Simulation summary

Task: estimate the r2SCAN result for monoclinic ordered Cd0.25Zn0.75O in No. 8 (at 4 gigapascals).
Answer: electron effective mass 0.14 electron masses

Task: estimate the GW (G0W0@LDA) result for rock-salt calcium selenide in No. 225.
Answer: calculated smallest direct gap 4.432 eV
In the lab, it shows a smallest direct gap of 4.9 eV (NaCl structure, 2 K, at X).

Q: What does SevenNet-l3i5 (machine-learned potential) give for YFe2 in P63/mmc?
A: The volume is 16.3 Å³ per atom.

Q: What does r2SCAN give for MgZn2Se3 in P3m1?
A: The volume is 23.9 Å³ per atom.

Q: What does SevenNet-l3i5 (machine-learned potential) give for monoclinic CoGe in C2/m?
A: The volume is 13.4 Å³ per atom.

Task: estimate the PBE result for In3Al4P3As4 in R3m.
Answer: electron effective mass 0.09 electron masses

Task: estimate the PET-OMat-S (machine-learned potential) result for monoclinic TiCo4Ni3Si4 in No. 6.
Answer: bulk modulus 194 GPa

Task: estimate the LDA result for a sheet of ZrSSe.
Answer: hole mass (harmonic mean over directions) 0.180 m_e

Q: What does HSE06@PBE give for trigonal InGa5N6 in No. 157 (-1% equibiaxial strain in (10-10))?
A: The calculated band gap is 2.66 eV.

Q: What does HSE06@PBE give for matlockite (PbFCl) in P4/nmm?
A: The calculated band gap is 4.45 eV.
In the lab, it shows an optical gap of 4.59 eV (single crystal, transmission edge).

Task: estimate the SevenNet-0 (machine-learned potential) result for trigonal HgZn5O6 in No. 156.
Answer: shear modulus (Hill average) 28.98 GPa, Young's modulus (Hill average) 80.50 GPa, elastic constant C11 156.6 GPa, elastic constant C12 99.49 GPa, elastic constant C13 92.90 GPa and elastic constant C33 208.4 GPa

Q: What does PBE give for a freestanding sheet of ZrMoS4 (strained +2% along both in-plane axes)?
A: The electron affinity is 6.21 eV.